DFT results

HfCrRuAl intermetallic (space group F-43m), (110) facet, film 15.4 angstroms in thickness by DFT (PBEsol) => work function φ 4.4 eV
RhAl6Ge2 (space group P-62m), (10-10) surface, 11.6 Å film by DFT (LDA) => DOS near EF (about ±0.2 eV) 0.332 states/eV per atom
ZrHf2N2O3 (space group Amm2) by DFT (r2SCAN) => enthalpy of formation -3.0 eV atom⁻¹
Ga5InP3As3 (space group Pmm2), neutral O interstitial, 24-atom simulation cell, with respect to the elemental phases by MACE-MPA-0+D3(BJ) (machine-learned potential) => defect formation energy -1.5 eV
Ti2WMn3 intermetallic (space group P4/mmm) by SevenNet-l3i5 (machine-learned potential) => enthalpy of formation -0.2 eV atom⁻¹
Y2ZnAl intermetallic (space group Fm-3m) by DFT (r2SCAN) => DOS near EF (about ±0.4 eV) 0.567 states/eV per atom
Ti2N (space group P-31m) by r2SCAN+D3(BJ) => volume per atom 12 A^3/atom; vs lab value: Ti2N (I41/amd): volume = 12.58 Å³/atom (diffraction)
AuCd-type PtNb, (100) facet, film 6.9 angstroms in thickness by DFT (PBEsol) => γ_surf 2.4 J m-2
rhombohedral nickel subselenide (space group R32), (10-10) facet, film 10.3 angstroms in thickness by DFT (r2SCAN) => average nearest-neighbor distance 2.278 angstrom, slab thickness between the outermost nuclei 9.316 angstrom, shortest interatomic distance 2.190 angstrom
manganese iron boride Mn2FeB2 (space group P4/mbm), (101) facet, film 5.1 angstroms in thickness by HISS => DOS near EF (about ±0.2 eV) 0.180 states/eV per atom, spin polarization P close to the Fermi level 67.67 %, largest local spin magnetic moment μ_spin 3.810 Bohr magnetons
Mg4Pd3Au intermetallic (space group R-3m), (11-20) facet, film 6.7 angstroms in thickness by DFT (PBEsol) => γ_surf 1.2 J m-2
PtAg15 intermetallic (space group P-6m2), neutral interstitial Ag, 32-atom host supercell, Ag-rich regime by DFT (r2SCAN) => defect formation energy 3.5 eV